* Hg3GeF6 (R-3): rev-vdW-DF2 magnetic moment 0.00 μB/atom
* Zr₂ReAg (P4/mmm): anisotropic Eliashberg theory in PBEsol superconducting temperature by anisotropic Eliashberg theory 3.6 K
* Tc₆RuRh (P3m1): r2SCAN meta-GGA density 11.71 g/cm³, cohesive energy 6.22 eV/atom, states at Fermi level 0.838 per eV per atom
* In3SbTe2 (P-3m1): r²SCAN+rVV10, from the optical spectrum plasma energy of the free electrons 5.72 eV
* CdCN2 (R-3m): r²SCAN+D4 lowest optical vibration 201 cm⁻¹, highest vibration at Γ, with the longitudinal shift 2230 cm⁻¹, total width of the hyperbolic ranges 225 cm⁻¹, lowest polar vibration 201 cm⁻¹
* ordered Ta₀.₅Nb₀.₅S₃ (Pm): rev-vdW-DF2 formation energy -0.88 eV/atom
* PbClF (Pnma): HSE06 hybrid DFT (remark: without LO-TO splitting) highest zone-center phonon 294 cm-1
* RbCuTe2 (P4/nmm): r²SCAN+rVV10 density 5.47 g/cm³, energy above competing phases 21 meV/atom, cohesive energy 3.06 eV/atom, states at Fermi level 0.38 per eV per atom
* LaCoNiAl5 (Imm2): r2SCAN meta-GGA magnetic moment 0.00 μB/atom
* AgTi₄S₈ (P2/m): r²SCAN+rVV10 formation energy -1.40 eV/atom
* Cs₂NaSbCl₆ (R3m): G0W0 from r²SCAN (with r²SCAN's spin-orbit coupling added) theoretical least direct gap by G0W0 with spin-orbit coupling 5.98 eV, theoretical excess of the least direct gap over the band gap by G0W0 with spin-orbit coupling 0.22 eV
* YCuS₂ (C2/m): r2SCAN meta-GGA magnetic moment 0.00 μB/atom
* NaSrTi2VSiO10 (C2): r2SCAN meta-GGA density 3.76 g/cm³, energy above competing phases 19 meV/atom, cohesive energy 6.18 eV/atom
* BaNbO₃F (Cmc2₁): DD-r²SCANH with spin-orbit coupling theoretical band gap 5.95 eV
* Pt₅PbSn (P4/mmm): r2SCAN meta-GGA theoretical band gap 0.00 eV
* Sc₅S₆ (C2/m): r2SCAN meta-GGA volume 19.1 Å³/atom
* Na2BaO(O2) (P63mc): r2SCAN meta-GGA density 4.10 g/cm³, energy above competing phases 63 meV/atom, cohesive energy 3.78 eV/atom
* RbGeCl₃ (P-3m1): HSE06 hybrid DFT theoretical least direct gap 4.94 eV [expt.: RbGeCl3 (P21/m): optical gap = 3.9 eV (powder, UV-visible absorption edge)]
* Cu₂SiTe₃ (Imm2): r2SCAN meta-GGA density 5.72 g/cm³, energy above competing phases 21 meV/atom, cohesive energy 3.32 eV/atom, states at Fermi level 0.12 per eV per atom [expt.: Cu2SiTe3 (cubic): density = 5.47 g/cm³ (possibly tetragonal)]
* chalcopyrite CuAlSe₂: HSE06 hybrid DFT theoretical least direct gap 2.28 eV, density 4.70 g/cm³, energy above competing phases -77 meV/atom [expt.: band gap = 2.72 eV (298 K, direct), density = 4.7 g/cm³ (chalcopyrite)]
* D019 MoRh3 (P63/mmc): anisotropic Eliashberg theory in PBEsol superconducting temperature by anisotropic Eliashberg theory 0.6 K
* Ag₂TiO₃ (C2/m): r²SCAN with independent particles and HSE06's gap, at 589 nm birefringence at 589 nm, if that lies below the direct gap 0.054, refractive index at 589 nm, if that lies below the direct gap 2.59
* KCaIBr₂ (Cmcm): r²SCAN+rVV10 density 3.57 g/cm³, energy above competing phases 19 meV/atom, cohesive energy 3.56 eV/atom
* LiBr₃·2H₂O (P1): r²SCAN+rVV10 (remark: without LO-TO splitting) highest zone-center phonon 3753 cm-1
* ZrCd (P4/nmm): PBEsol with the coupling to phonons Sommerfeld coefficient γ 5.11 mJ/(mol K²)
* NaBa₂O (Cmme): DFT (PBEsol) resistivity at 300 K 29.4 μΩ cm
* LaBiSe (I4/mmm): r2SCAN meta-GGA volume 29.9 Å³/atom
* TiO₂ (Pmmn): HSE06 hybrid DFT theoretical band gap 4.66 eV [expt.: TiO2 (anatase, I41/amd): band gap = 3.23 eV]
* BaTiSi3O9 (P63): HSE06 hybrid DFT theoretical least direct gap 5.27 eV
* RbScI3 (P63/mmc): r²SCAN+rVV10 least plasma energy over polarisations 0.83 eV, share of sunlight that a flat surface absorbs 84 %
* BaLaCuS₃ (Cmcm): r2SCAN meta-GGA density 4.78 g/cm³, energy above competing phases 9 meV/atom, cohesive energy 5.11 eV/atom
* purple plague (AuAl2) (Fm-3m): r2SCAN meta-GGA formation energy -0.48 eV/atom [expt.: formation enthalpy = -30.2 kcal/mol (298 K)]